Q: What does PET-OMat-S (machine-learned potential) give for P substituting for Te in La5InTe4 (I4/m) (1 in 16)?
A: The substitution energy is -0.04 eV.

Q: What does AM05 give for the (001) LaZr₂Sn surface (Cmcm) (d_slab = 6.6 Å)?
A: The density of states within about 0.2 eV of the Fermi level is 1.312 states/eV per atom.

Q: What does PBEsol+SOC give for the (100) surface of DyNiSb2 (P4/nmm) (4.3 Å film)?
A: The density of states within about 0.2 eV of the Fermi level is 2.200 states/eV per atom, the largest spin moment on one atom is 4.403 μB and the largest orbital moment on one atom, in size is 2.855 μB.

Task: estimate the SevenNet-0 (machine-learned potential) result for CaPb₃Ge₂O₈ (C2).
Answer: volume 16.1 Å³ per atom

Task: estimate the r2SCAN result for the (001) BeTlBr₃ surface (C2/m) (d_slab = 5.4 Å).
Answer: electron affinity 2.67 eV

Task: estimate the HSE06 result for Ir₂Pt (P3̄m1).
Answer: calculated band gap 0.00 eV

Task: estimate the PET-OMat-S (machine-learned potential) result for Co₄LiZnGe₂ (P4/mmm).
Answer: volume 11.7 Å³ per atom

Q: What does r2SCAN give for a neutral At vacancy (next to 1 Mg and 2 Sn) in a sheet of MgSnAt4 (36-atom cell)?
A: The ionization potential is 4.72 eV.

Task: estimate the LDA result for a (10-10) film of Hf₆ZnSn₂ (thickness: approx. 13 Å, indexing: ordered cell, substitution: Sb for outermost Sn).
Answer: density of states within about 0.2 eV of the Fermi level 0.947 states/eV per atom

Task: estimate the r2SCAN+rVV10 result for the (010) surface of La2MnNiO6 (P21/c) (10.8 Å film).
Answer: calculated band gap 1.08 eV
When La2MnNiO6 (P21/c) is measured, the optical gap is 1.42 eV (assuming direct allowed transitions, at an unstated temperature, from a Tauc plot of absorption, on a polycrystal).

Q: What does LDA give for the (110) Fe₄PdNi₅ surface (Pmmm) (d_slab = 6.1 Å)?
A: The calculated band gap is 0.00 eV.

Task: estimate the r2SCAN result for the Pd_Pt defect in SrPt₂Cd₄ (P4₂/mnm) (1/8 substitution) (remark: doubtful: the k-mesh, or the interpolation on it, may be too coarse).
Answer: lattice constant a 8.323 Å and lattice constant c 4.440 Å